Computed values

## AgCuNiAl (F-43m), In-for-Al substitution (InAl), 1-in-8 replacement
GGA-PBE results
lattice parameter a: 6.050 Å
mean dopant–neighbour distance over the 8 closest atoms: 2.712 Å
atomic volume change ΔΩ/Ω0: 1.753 %

## epsilon-Ag3Sn, In-for-Sn substitution (InSn), doped with 25% indium
GGA-PBE results
lattice parameter a: 4.840 Å
b lattice parameter: 6.068 Å
lattice parameter c: 5.255 Å
mean dopant–neighbour distance over the 12 closest atoms: 3.007 Å
atomic volume change ΔΩ/Ω0: -0.683 %

## anti-Ruddlesden–Popper Ca4As2O
GGA-PBEsol results
lattice parameter a: 4.499 Å
lattice parameter c: 15.27 Å
density ρ: 3.505 g/cm3
mean nearest-neighbour distance: 2.547 Å
minimum nearest-neighbour distance: 2.250 Å
experimental value: a = 4.537 Å

## W2MoGe2Si4 (Imm2), As-for-Si substitution (AsSi) (next to 4 Ge, 1 Mo, 1 Si and 4 W), 1-in-12 replacement
r²SCAN results
lattice parameter a: 3.257 Å
b lattice parameter: 9.771 Å
lattice parameter c: 7.959 Å
mean dopant–neighbour distance over the 10 closest atoms: 2.681 Å
atomic volume change ΔΩ/Ω0: 0.948 %

## α-PbO2-type GeO2
GGA-PBEsol results
lattice parameter a: 4.333 Å
b lattice parameter: 5.354 Å
lattice parameter c: 4.805 Å

## MgSn2O3 (P2_1/m)
GGA-PBE results
lattice parameter a: 4.390 Å
b lattice parameter: 4.013 Å
lattice parameter c: 10.78 Å
density ρ: 5.517 g/cm3
mean nearest-neighbour distance: 2.106 Å
lattice parameter β (conventional cell): 100.9 degrees

## α-cristobalite SiO2
GGA-PBE results
lattice parameter a: 5.083 Å
lattice parameter c: 7.096 Å
density ρ: 2.177 g/cm3
mean nearest-neighbour distance: 1.626 Å
minimum nearest-neighbour distance: 1.626 Å
experimental value: a = 4.97, c = 6.94 Å (low-cristobalite), density = 2.26 g/cm³ (cristobalite, X-ray density, phase in fly ash sintered at 1200 C, X-ray diffraction)

## ZrSnS3Se (P3m1)
r2SCAN+D3(BJ) results
lattice parameter a: 3.695 Å
lattice parameter c: 12.02 Å

## RuNiAl2 (Fm-3m), Si-for-Al substitution (SiAl), 1-in-16 replacement
GGA-PBEsol results
lattice parameter a: 5.832 Å
mean dopant–neighbour distance over the 8 closest atoms: 2.476 Å
atomic volume change ΔΩ/Ω0: -0.406 %

## SnSi3 (Pmma), Ga-for-Sn substitution (GaSn), doped with 25% gallium
r²SCAN results
lattice parameter a: 3.856 Å
b lattice parameter: 8.088 Å
lattice parameter c: 5.760 Å
mean dopant–neighbour distance over the 4 closest atoms: 2.544 Å
atomic volume change ΔΩ/Ω0: -2.947 %

## demicheleite-(Br) (BiSBr), Pb-for-Bi substitution (PbBi), 1-in-8 replacement
PBE+D3(BJ) results
lattice parameter a: 8.211 Å
b lattice parameter: 4.075 Å
lattice parameter c: 9.581 Å
mean dopant–neighbour distance over the 5 closest atoms: 2.906 Å
atomic volume change ΔΩ/Ω0: -0.327 %

## MoHf2C3 (P6_3mc), N-for-C substitution (NC) (next to 1 Hf and 3 Mo), doped with 5.56% nitrogen
GGA-PBEsol results
lattice parameter a: 3.546 Å
lattice parameter c: 15.73 Å
mean dopant–neighbour distance over the 4 closest atoms: 2.084 Å
atomic volume change ΔΩ/Ω0: -0.077 %

## Y4HfZrO10 (Amm2)
r²SCAN results
lattice parameter a: 10.85 Å
b lattice parameter: 4.096 Å
lattice parameter c: 11.19 Å
density ρ: 5.246 g/cm3
mean nearest-neighbour distance: 2.117 Å
Y–neighbour distance averaged over the 6 closest atoms: 2.274 Å

## TlBiSeTe (R3m)
GGA-PBEsol results
lattice parameter a: 4.369 Å
lattice parameter c: 22.68 Å
density ρ: 8.240 g/cm3
mean nearest-neighbour distance: 3.057 Å
minimum nearest-neighbour distance: 2.995 Å

## L21 CrCo2Si, Mn-for-Cr substitution (MnCr), 1-in-8 replacement
r²SCAN results
lattice parameter a: 5.589 Å
mean dopant–neighbour distance over the 8 closest atoms: 2.423 Å
atomic volume change ΔΩ/Ω0: -0.004 %

## BiFe2AlO6 (R3)
GGA-PBE results
lattice parameter a: 5.256 Å
lattice parameter c: 14.13 Å

## Ge7Si5 (Cm)
GGA-PBE results
lattice parameter a: 17.33 Å
b lattice parameter: 3.990 Å
lattice parameter c: 7.983 Å
lattice parameter β (conventional cell): 103.3 degrees

## spinel NiCo2S4, As-for-S substitution (AsS), doped with 12.5% arsenic
GGA-PBEsol results
lattice parameter a: 9.234 Å
mean dopant–neighbour distance over the 4 closest atoms: 2.372 Å
atomic volume change ΔΩ/Ω0: 1.204 %

## cinnabar HgTe (P3_121)
GGA-PBEsol results
lattice parameter a: 4.511 Å
lattice parameter c: 10.18 Å

## rutile VO2 (P4_2/mnm)
GGA-PBE results
lattice parameter a: 4.588 Å
lattice parameter c: 2.843 Å
density ρ: 4.603 g/cm3
mean nearest-neighbour distance: 1.925 Å
V–neighbour distance averaged over the 6 closest atoms: 1.932 Å
experimental value: a = 4.54 Å (rutile, X-ray diffraction), density = 4.65 g/cm³ (tetragonal, theoretical density)

## InGa2Al3P6 (Cm), Si-for-Ga substitution (SiGa), 1-in-6 replacement
GGA-PBEsol results
lattice parameter a: 6.741 Å
b lattice parameter: 11.69 Å
lattice parameter c: 6.734 Å
mean dopant–neighbour distance over the 4 closest atoms: 2.277 Å
atomic volume change ΔΩ/Ω0: -0.816 %

## Ga5PAs4 (Cm), Si-for-As substitution (SiAs) (site 1 of 2), 1-in-12 replacement
r²SCAN results
lattice parameter a: 6.862 Å
b lattice parameter: 19.89 Å
lattice parameter c: 3.964 Å
mean dopant–neighbour distance over the 4 closest atoms: 2.382 Å
atomic volume change ΔΩ/Ω0: -0.252 %

## Ge2SiN4 (I-42d), Ga-for-Ge substitution (GaGe), 1-in-8 replacement
r²SCAN results
lattice parameter a: 6.753 Å
lattice parameter c: 6.614 Å
mean dopant–neighbour distance over the 4 closest atoms: 1.914 Å
atomic volume change ΔΩ/Ω0: 0.847 %

## Mn2SeTe (P4mm)
rev-vdW-DF2 results
lattice parameter a: 3.629 Å
lattice parameter c: 6.096 Å
density ρ: 6.546 g/cm3
mean nearest-neighbour distance: 2.423 Å
average spacing between neighboring layers: 6.096 Å

## Sn3SiGe4 (P3m1)
GGA-PBE results
lattice parameter a: 4.286 Å
lattice parameter c: 14.05 Å

## ZnCd3O4 (P-43m), In substituting for Zn, 1 in 4
r²SCAN results
lattice parameter a: 4.988 Å
mean dopant–neighbour distance over the 4 closest atoms: 2.084 Å
atomic volume change ΔΩ/Ω0: 2.093 %

## Ga3Sc2AlN6 (P31m)
GGA-PBEsol results
lattice parameter a: 5.708 Å
lattice parameter c: 5.142 Å
density ρ: 4.694 g/cm3
mean nearest-neighbour distance: 1.943 Å
N–neighbour distance averaged over the 4 closest atoms: 1.992 Å

## Ta2TiVB4 (P2/m)
GGA-PBEsol results
lattice parameter a: 5.432 Å
b lattice parameter: 3.169 Å
lattice parameter c: 5.486 Å
density ρ: 9.408 g/cm3
mean nearest-neighbour distance: 2.204 Å
V–neighbour distance averaged over the 6 closest atoms: 2.178 Å

## GaAl7As4Sb4 (P1)
r²SCAN results
lattice parameter a: 4.196 Å
b lattice parameter: 7.258 Å
lattice parameter c: 13.89 Å

## CdZnSn2O6 (R3), Sb substituting for Sn (site 2 of 2), 1 in 8
GGA-PBE results
lattice parameter a: 5.493 Å
lattice parameter c: 14.78 Å
mean dopant–neighbour distance over the 6 closest atoms: 2.054 Å
atomic volume change ΔΩ/Ω0: 1.060 %

## B2 CoGa
GGA-PBE results
lattice parameter a: 2.883 Å
experimental value: a = 2.882 Å (CsCl type)

## YScInN3 (Imm2)
GGA-PBEsol results
lattice parameter a: 3.310 Å
b lattice parameter: 4.694 Å
lattice parameter c: 9.823 Å
density ρ: 6.325 g/cm3
mean nearest-neighbour distance: 2.286 Å
minimum nearest-neighbour distance: 2.245 Å